Simulation summary

Task: estimate the optB86b-vdW result for Nb<sub>2</sub>AlC MAX phase [P6<sub>3</sub>/mmc].
Answer: calculated energy gap 0.00 eV
Experimentally, it has a band gap of 0 eV (a metal, no gap).

Task: estimate the WC result for orthorhombic ordered Sr<sub>0.5</sub>Ca<sub>0.5</sub>La<sub>2</sub>O<sub>4</sub> [Amm2].
Answer: calculated energy gap 2.61 eV